Computed values

Calculations on silver tetrathiotungstate (space group I-42m) with HSE06 yield a calculated bandgap of 2.11 eV.
With RPBE against the same structure, we obtain for AsCdCs (space group P6₃/mmc) (compare: structure) a ΔE (RPBE) relative to the lower-lying structure in the trial report of -11 meV/atom.
Calculations on Cs2CeI6 (space group Fm-3m) with r²SCAN yield a net spin moment of 0.00 μB per atom.
With r²SCAN, we obtain for Al₃Cs₂F₁₂K (space group R-3m) a density of 3.77 g/cm3, an energy relative to competing phases of -13 meV/atom and an E_coh of 4.97 eV per atom.
Calculations on Cu₃RbS₂ (space group P-3m1) with GGA-PBE yield a net spin moment of 0.00 μB per atom.
With r²SCAN, we obtain for CrH₆NaSr (space group F-43m) a volume of 11.7 Å³ per atom.
With r²SCAN, we obtain for Ga₂NiZn₂ (space group Fmmm) a ΔE_f of -0.08 eV per atom.
With r²SCAN, we obtain for BiBrLu₄O₄ (space group P-1) a volume of 18.3 Å³ per atom.
Calculations on C₂HgN₂O₂ (space group Cmce) with r²SCAN yield a calculated direct band gap of 4.06 eV. As measured, it has an optical gap of 4.4 eV (optical measurement).
With r²SCAN, we obtain for ScHfTi2N5 (space group Cm) a density of 6.22 g/cm3 and an E_coh of 6.69 eV per atom.
With r2SCAN+U+rVV10, we obtain for AsCa₂Cl₅Mn₂ (space group P-3m1) a calculated direct band gap of 1.61 eV.
With r²SCAN, we obtain for Fe₅Sb₄ (space group P6₃/mmc) a ΔE_f of 0.13 eV per atom.
With r2SCAN+U+rVV10, we obtain for α-sodium ferrite (space group R-3m) a volume of 10.5 Å³ per atom. As measured, NaFeO2 (Pna21) has a volume of 13.60 Å³/atom (diffraction).
Calculations on copper trifluoride (space group R-3c) with HSE06 yield a calculated direct band gap of 3.82 eV and a density of 4.38 g/cm3.
Calculations on KMg2Zn2P3 (space group R-3m) with r2SCAN+rVV10 yield a ΔE_f of -0.65 eV per atom.
Calculations on CsMnI3 (space group P63/mmc) with GGA-PBE yield a calculated direct band gap of 1.88 eV.
Calculations on LiO₆ScSi₂ pyroxene (space group C2/c) with r²SCAN yield a ΔE_f of -3.17 eV per atom.
Calculations on LaErO3 (space group Pnma) with GGA-PBE yield a ΔE_f of -3.49 eV per atom.
Calculations on CsHgI₃ (space group P4/mbm) with HSE06 yield a calculated direct band gap of 1.49 eV.
Calculations on Li₃MgO₅Ta (space group P-1) with HSE06 yield a calculated direct band gap of 6.38 eV.
Calculations on Ca2LaBiO6 (space group Pc) with GGA-PBE yield a volume of 14.8 Å³ per atom.
Calculations on Cs2AgScF6 (space group Fm-3m) with HSE06 yield a calculated direct band gap of 5.97 eV.
Calculations on Cl₅CoTl₃ (space group I4/mcm) with r2SCAN+U+rVV10 yield a ΔE_f of -1.13 eV per atom.
With HSE06, we obtain for Cs2AuO2Br (space group Cmcm) a calculated bandgap of 3.28 eV.
Calculations on O₄ThV (space group I4₁/amd) with r²SCAN yield a volume of 14.6 Å³ per atom.
With r²SCAN, we obtain for inverse spinel ferrosoferric oxide a largest atomic magnetic moment of 3.62 μ_B, a volume magnetization μ_0M of 0.64 T, an unsigned degree of spin polarisation at E_F of 100 % and a FM stabilisation energy against the most favourable competing order of -241 meV per magnetic atom. When Fe3O4 (Fd-3m) is measured, the ordered moment is 3.82 μB (single crystal, for Fe, 298 K, A (tetrahedral) site, 1.2% Ti, room temperature uncertain) and the saturation magnetisation is 0.603 T (magnetite, 298 K).
With r²SCAN, we obtain for La₃SiSn₂ (space group C2/c) (remark: the magnetic order is undecided) a net spin moment of 0.06 μB per atom.
Calculations on Co₄O₁₂Ra₃Rb (space group Pmm2) with r2SCAN+U (remark: the magnetic order is undecided) yield a largest atomic magnetic moment of 1.06 μ_B, a volume magnetization μ_0M of 0.01 T, an unsigned degree of spin polarisation at E_F of 7 % and a FM stabilisation energy against the most favourable competing order of -2 meV per magnetic atom.
With r²SCAN, we obtain for Ba3PbBr8 (space group I4/mmm) a net spin moment of 0.00 μB per atom.
With GGA-PBE, we obtain for thallium(I) hexafluoroantimonate (space group R-3) a density of 4.93 g/cm3, an energy relative to competing phases of -169 meV/atom and an E_coh of 3.72 eV per atom.
Calculations on CsSb₁₂V₄ (space group Im-3) with r²SCAN yield a calculated bandgap of 0.00 eV.
With r²SCAN, we obtain for RaSr2TeO6 (space group R3m) a volume of 15.9 Å³ per atom.